Simulation summary

| compound | space group | system | functional | calculated band gap [eV] | measured |
|---|---|---|---|---|---|
| Sb1 Te2 Tl1 | R-3m | - | mBEEF | 0.2 | - |
| Al1 Cu3 Nb1 | Cmcm | +0.75% uniaxial strain along [001] | HSE12 | 0.0 | - |
| Ag1 Au1 K2 Te2 | C2/m | - | DFT-r2SCAN | 1.5 | - |
| Fe1 Pd2 | Pnma | - | DFT-r2SCAN | 0.0 | - |
| Pd4 W1 | R-3m | - | DFT-PBEsol | 0.0 | - |
| Tl4CdHgTe4 | P2/m | - | DFT (LDA) | 0.0 | - |
| C2 Ge6 Si7 Sn1 | R3m | -0.8% biaxial strain in the (0001) plane | BEEF-vdW | 0.0 | - |
| Cl10 K1 Li1 Sn4 | I422 | at 3 GPa | HSE06@PBE | 3.6 | - |
| Hg1 Pb2 S5 Sn2 | Cm | +1.5% biaxial strain in the (001) plane | DFT-HSE06 | 0.9 | - |
| Ge9 Si2 Sn1 | P-4m2 | - | DFT-r2SCAN | 0.3 | - |
| Cl1 Eu2 H3 | P-3m1 | +0.8% biaxial strain in the (0001) plane | DFT-r2SCAN | 0.3 | - |
| Pt3 Se1 | Cmcm | - | vdW-DF2 | 0.0 | - |
| Bi1 Sb1 Se1 Te2 | C2 | - | AM05 | 0.0 | - |
| Bi2 O6 Pb1 | P-31m | at 7.5 GPa | HSE06@PBE | 0.7 | Bi2 O6 Pb1 (PbSb2O6 type, P-31m) at ambient pressure: optical gap = 1.92 eV (diffuse reflectance) |
| stannite-type Cu2ZnGeSe4 | - | +2% biaxial strain in the (100) plane, other dimensions held | DFT-HSE06 | 0.8 | unstrained Cu2ZnGeSe4 (phase not stated): band gap = 1.6 eV (direct) |
| C56H62Sn2 | P-1 | - | HSE06+D3(BJ) | 1.8 | - |
| Al1 Ga2 In1 P4 | P-42m | - | PBE0 | 2.9 | - |
| TiPtAl2 | P21/m | - | DFT-HSE06 | 0.0 | - |
| hexagonal PdTe | - | - | TASK | 0.0 | band gap = 0 eV (NiAs type, a metal, no gap) |
| Ag2 Al2 S1 Te3 | P1 | P1 order with 50% unlike pairs | DFT (LDA) | 1.2 | - |
| Ba1 Cu1 F1 S1 | P4/nmm | - | PBE0 | 3.5 | band gap = 3.2 eV (optical measurement) |
| Pb5 Se6 Zn1 | C2/m | - | evGW0@PBEsol | 0.8 | - |
| ordered Sn0.4Ge0.6Te | Immm | - | DFT-HSE06 | 0.3 | - |
| Ni2CuSn4 | R-3m | +1% biaxial strain in the (0001) plane | DFT-r2SCAN | 0.0 | - |